formula  space group  case  experimental value  functional  volume [Å³ per atom]
SnSi7  P3m1, no. 156  +1% biaxial strain in the (0001) plane  -  GFN1-xTB (tight binding)  23
seifertite (SiO2)  Pbcn, no. 60  at 8 GPa  SiO2 (P3221) at ambient pressure: volume = 12.54 Å³/atom (diffraction)  PBE  8
CsAuSe  Cmcm, no. 63  -  volume = 35.34 Å³/atom (diffraction)  r²SCAN  37
Ge3Si5  Amm2  +4.5% biaxial strain in the (001) plane  -  r²SCAN  22
SnAs2Te4  I-4m2, no. 119  -  -  r²SCAN  30
TaNb2CN2  Imm2, no. 44  -1.5% biaxial strain in the (001) plane  -  r²SCAN  11
YIn3N4  R-3m, no. 166  -  -  MACE-MPA-0 (machine-learned potential)  14
WAl3  I4/mmm, no. 139  -  -  LDA  15
Rh2S3  R-3c, no. 167  -  Rh2S3 (Pbcn): volume = 15.54 Å³/atom (diffraction)  PBE  17
Pd4GeSi  Pmmn, no. 59  at 4 GPa  -  r²SCAN  14
monoclinic Ag2CO3  -  -  volume = 12.57 Å³/atom (diffraction)  PBE+D3  13
KLaZrTiO6  I-4, no. 82  +3% biaxial strain in the (001) plane  -  PET-MAD-S 1.6 (machine-learned potential)  13
InGaNAs  R3m, no. 160  -1.2% biaxial strain in the (0001) plane  -  r²SCAN  19
In2Au2O3S3  C2  -  -  PBEsol  18
Cu2S  R-3m, no. 166  -  Cu2S (P43212): volume = 15.02 Å³/atom (diffraction)  PBEsol  20
Ga4NP2As  Amm2, no. 38  at 8 GPa  -  PBEsol  17